strontium bismuth bromide (Sr$_4$BiBr$_5$) (C2/m, monoclinic), (100) slab, 9.2 Å thin film; HSE06; calculated band gap 2.10 eV
Ta2NbIn2Se6 (R32), (10-11) surface, 15.2 Å film; HSE06; calculated band gap 0.00 eV
HgAsP (R3m, rhombohedral), (11-20) slab, 7.0 Å thin film; HISS+SOC; calculated band gap 0.48 eV
intermetallic Mn$_2$Ni$_4$Zn$_3$ (C2/m, monoclinic), (110) slab, 9.9 Å thin film; LDA; calculated band gap 0.00 eV
CeRu4Sn6 (I-42m); HSE06; calculated band gap 0.23 eV
Ti2TaMo2 (R-3m); HISS+SOC; calculated band gap 0.00 eV
Sc2SeS (P63/mmc); HSE06; calculated band gap 0.00 eV
AsP (R-3m, rhombohedral), free-standing 2D crystal, number of layers: 3; LDA; calculated band gap 0.00 eV [experimental value: bulk AsP (alloy, Cmce): band gap = 0.23 eV (FTIR absorption)]
Zr6In4AlGa (I4/mmm); HISS; calculated band gap 0.00 eV
cesium tin chloride (Cs$_2$SnCl$_6$) (P-3m1, trigonal), (10-10) slab, 18.7 Å thin film; PBEsol; calculated band gap 2.66 eV [experimental value: bulk Cs2SnCl6 (vacancy-ordered double perovskite, Fm-3m): band gap = 3.9 eV]
Co4Zn (I4/m); r2SCAN+SOC; calculated band gap 0.00 eV
intermetallic VPd (Pnma, orthorhombic), (100) slab, 4.6 Å thin film; HSE06; calculated band gap 0.00 eV
TiPo (P6$_3$/mmc, hexagonal), (11-20) slab, 3.7 Å thin film; r2SCAN; calculated band gap 0.00 eV
ordered Sn$_{0.6}$Ge$_{0.4}$S$_{0.4}$Se$_{1.6}$ (Cm, monoclinic), free-standing 2D crystal, number of layers: 2; TASK; calculated band gap 0.94 eV
intermetallic ZrMnRh$_2$ (Fm-3m, cubic), (110) slab, 8.9 Å thin film; PBEsol; calculated band gap 0.00 eV
cesium carbide (CsC) (Pnma, orthorhombic), (010) slab, 7.4 Å thin film; PBEsol (remark: doubtful: the cells may differ in a second way, such as a distortion that only some of them made, so their differences needn't come from the stated change); calculated band gap 2.06 eV
BaPt4Si4 (I4/m), (100) surface, 4.2 Å film; BLYP; calculated band gap 0.00 eV
Ag4SiO4 (P42/n), (001) surface, 7.0 Å film; HSE12s; calculated band gap 1.46 eV
Sr$_2$P$_2$O$_7$ (C2/m, monoclinic), (110) slab, 17.0 Å thin film; N12; calculated band gap 4.02 eV
tin platinum selenide (Sn$_2$PtSe$_6$) (P-31m, trigonal); rev-vdW-DF2; calculated band gap 0.57 eV
MoVS3Se (Pm); r2SCAN+D3(BJ)-ATM; calculated band gap 0.00 eV
intermetallic ZrAuZn$_2$, (110) surface slab, approx. thickness 9 Å, Ga instead of the outermost Zn; HSE06; calculated band gap 0.00 eV
intermetallic Ag$_5$Cu$_4$ (I4/mmm, tetragonal); HSE06; calculated band gap 0.00 eV
lead zinc sulfide (Pb$_3$Zn$_2$S$_5$) (C2/m, monoclinic), (010) slab, 8.2 Å thin film; PBEsol; calculated band gap 1.38 eV
Cu$_2$Bi$_2$HfO$_4$SeS (Cmcm, orthorhombic); SCAN0; calculated band gap 2.24 eV
ordered YPt$_2$In$_{0.5}$Ga$_{0.5}$ (P-3m1, trigonal), (10-10) slab, 7.7 Å thin film; PBEsol; calculated band gap 0.00 eV
magnesium antimonide (Mg$_5$Sb) (Cmmm, orthorhombic); HSE06; calculated band gap 0.00 eV
Sn$_3$SiSe$_5$O$_3$ (C2, monoclinic); PBEsol; calculated band gap 0.00 eV
SnPt$_2$STe$_4$Se (Cm, monoclinic); PBEsol; calculated band gap 0.00 eV
ruthenium copper oxide (Ru$_2$CuO$_6$) (P4$_2$/mnm, tetragonal), (100) slab, 6.7 Å thin film; HSE06; calculated band gap 0.00 eV
intermetallic Sc$_4$HfRu (P4/mmm, tetragonal), (110) slab, 6.8 Å thin film; r2SCAN; calculated band gap 0.00 eV
Ag2Cr2SiS6 (C2/m), (010) surface, 15.4 Å film; HSE06 (remark: not the ground state); calculated band gap 1.66 eV